First-principles data

NiPtFe2 (Pmmm, orthorhombic) was studied in PBEsol (remark: without LO-TO splitting), where its highest zone-center phonon equals 259 cm⁻¹.
Neutral Va_{Ge} in ordered Ge0.125Si0.875 (R3, rhombohedral) (32-atom simulation cell, Si-rich chemical potentials) was studied in PET-OMAD-S (machine-learned potential), where its formation energy equals 2.43 eV.
Within r²SCAN, neutral He_{i} in δ-molybdenum mononitride (P63mc, hexagonal) (periodic cell with 32 atoms) is found to have a density of states within about 0.4 eV of the Fermi level of 0.322 states/eV per atom.
A two-dimensional crystal of 2H-tin(IV) sulfide (P-3m1, trigonal) (3-layer-thick film) was studied in PBE+D3(BJ), where its mean distance to the nearest neighbour equals 2.580 Å, its height between the outermost atoms equals 14.62 Å and its mean spacing of the layers equals 5.828 Å.
Within PBEsol, the rutile zinc difluoride (110) surface (P42/mnm, tetragonal) (10.0 Å thin film) is found to have an electron affinity of 5.05 eV.
Within PBEsol, the (010) surface of TaMo3N4 (C2/m) (4.3 Å film) is found to have a work function of 4.03 eV.
Within PBEsol, Al_{Mn} in Ni3MnO4 (P2/m, monoclinic) (on 1 of 4 sublattice sites) (remark: doubtful) is found to have a density of states within about 0.4 eV of the Fermi level of 0.271 states/eV per atom and a spin polarisation near the Fermi level of 1.79 %.
Within MACE-MPA-0+D3(BJ) (machine-learned potential), TiZrZn2O6 (C2/m, monoclinic) is found to have a formation energy of -2.58 eV per atom.
Within LDA (VWN), ZrSnTe4 (P2/m) is found to have a density of states within about 0.2 eV of the Fermi level of 0.473 states/eV per atom.
Within PBEsol, As substituting for Ge (site 1 of 3) in Sn2Si2CGe3 (R3m) (1 in 12) is found to have a density of states within about 0.4 eV of the Fermi level of 0.171 states/eV per atom.
Within PET-OMat-S (machine-learned potential), Hf_{Ta} in ordered Ta0.5Nb0.5N (P-6m2, hexagonal) (on 1 of 9 sublattice sites) is found to have a substitution energy of -1.28 eV.
FeCrAs (P4/nmm, tetragonal) was studied in PBEsol (remark: doubtful), where its density of states within about 0.2 eV of the Fermi level equals 0.812 states/eV per atom, its spin polarisation near the Fermi level equals 57.42 % and its largest spin moment on one atom equals 1.743 μB. As measured, FeCrAs (P-62m) has an ordered moment of 0.89 μB (single crystal, for Cr, 2.5 K, single-crystal neutron diffraction).
Within r²SCAN+D3(BJ), Hg8SeSTe6 (Amm2) is found to have a volume of 32.9 Å³ per atom.
Neutral Ni_{Pd} (site 3 of 3) in Ni3Pd3Rb4S8 (C2, monoclinic) (periodic cell with 36 atoms) was studied in r²SCAN, where its mean outward shift of the defect site's first shell of neighbours equals -0.133 Å and its largest shift of a host atom equals 0.142 Å.
Neutral Va_{Ti} in ordered Hf0.5Ti0.5O2 (P21, monoclinic) (relative to the pure elements, supercell of 24 atoms) was studied in PBEsol, where its formation energy equals 14.75 eV.
Neutral N_{i} in B2 ruthenium monoaluminide (Pm-3m, cubic) (32-atom simulation cell, Al-rich chemical potentials) was studied in MACE-MPA-0 (machine-learned potential), where its formation energy equals 0.60 eV.
the Al2NP (11-20) surface (P3m1, trigonal) (6.9 Å thin film) was studied in PBE, where its electron affinity equals 3.72 eV.
Cd_{Au} in SnAuY (P63mc, hexagonal) (dopant: Cd, 8.33%) was studied in PBEsol, where its density of states within about 0.4 eV of the Fermi level equals 0.263 states/eV per atom.
A sheet of Bi4S3Te3 (C2/m) (1 layer) was studied in PBE+D3(BJ), where its cleavage energy equals 0.38 J/m².
A sheet of Ge2SSe (Pmc21) (3 layers) was studied in rev-vdW-DF2 (remark: doubtful), where its electron affinity equals 3.69 eV.
the LiNa2SbO4 (11-20) surface (P-6m2, hexagonal) (7.2 Å thin film) was studied in MACE-MPA-0 (machine-learned potential), where its surface energy equals 0.21 J/m².
Within PBE, Pb_{Al} in rhombohedral AlBiO3 (on 1 of 8 sublattice sites) is found to have a net spin moment of the cell of 1 μB and a largest spin moment on one atom of 0.238 μB.
Within LAK, a (001) surface slab of scandium mononitride (ScN) (~11 Å thick) is found to have a calculated smallest direct gap of 0.585 eV.
Within LDA, the body-centered tetragonal elemental tin (110) surface (I4/mmm, tetragonal) (5.0 Å thin film) is found to have a density of states within about 0.2 eV of the Fermi level of 0.397 states/eV per atom.
Mn_{Cr} in CrNbP (Pnma, orthorhombic) (on 1 of 8 sublattice sites) was studied in PBE, where its substitution energy equals -0.40 eV.
A two-dimensional crystal of diindium pentatelluride (In2Te5) (Cmc21, orthorhombic) (2-layer-thick film) was studied in HSE06@PBE, where its calculated band gap equals 1.41 eV.
IrCaS3 (Cmcm, orthorhombic) was studied in SevenNet-l3i5 (machine-learned potential), where its bulk modulus equals 86 GPa.
Within PBEsol, C_{Si} (next to 2 Ni, 4 Pd and 4 Si) in NiPdSi2 (Pmm2, orthorhombic) (dopant: C, 25%) is found to have a density of states within about 0.4 eV of the Fermi level of 0.339 states/eV per atom.
B_{C} (site 2 of 5) in GeSi5C5Sn (P3m1, trigonal) (dopant: B, 20%) was studied in PBE, where its lattice constant a equals 3.246 Å, its lattice constant c equals 17.14 Å, its mean distance from the doped site to its 4 nearest neighbours equals 2.130 Å and its change in volume per atom equals 1.946 %.
WNbS2Se2 (Pm, monoclinic) was studied in r²SCAN+D3(BJ), where its lattice constant a equals 5.752 Å, its lattice constant b equals 3.320 Å, its lattice constant c equals 12.59 Å and its β of the conventional cell equals 90.47 °.
Within HSE03, the rock salt tin monotelluride (001) surface (Fm-3m, cubic) (18.9 Å thin film) (remark: doubtful: the step to a band edge, which was taken from another method's bands, may not hold here) is found to have an ionization energy of 4.07 eV.
Within PBEsol, lithium aluminum tetrafluoride (LiAlF4) (P-43m, cubic) is found to have a lattice constant a of 4.146 Å, a density of 2.561 g/cm³, a mean distance to the nearest neighbour of 1.731 Å and a shortest distance between two atoms of 1.699 Å.